rhombohedral graphite (C) (R-3m), started as R-3m (form 1); GFN1-xTB (tight binding); shear modulus (Hill average): 110.1 GPa; Young's modulus (Hill average): 274.4 GPa; energy relative to the diamond structure: 212.2 meV/atom; Poisson's ratio (Hill average): 0.246; vs observed: C (Fd-3m): shear modulus 534 GPa; C (diamond, Fd-3m): Young's modulus 1141 GPa (natural diamond), Poisson's ratio 0.07 (indenter)
hcp Cd; PET-OMat-S (machine-learned potential); shear modulus (Hill average): 8.05 GPa; Young's modulus (Hill average): 22.68 GPa; elastic constant C11: 60.50 GPa; elastic constant C12: 44.59 GPa; elastic constant C13: 33.90 GPa; elastic constant C33: 41.90 GPa; vs observed: shear modulus 24.1 GPa, Young's modulus 62.27 GPa (hexagonal), C11 121 GPa (hcp, single crystal), C12 39.5 GPa (hcp, single crystal, 300 K, adiabatic), C13 39.9 GPa (hcp, single crystal, 300 K, adiabatic), C33 51 GPa (hcp, single crystal)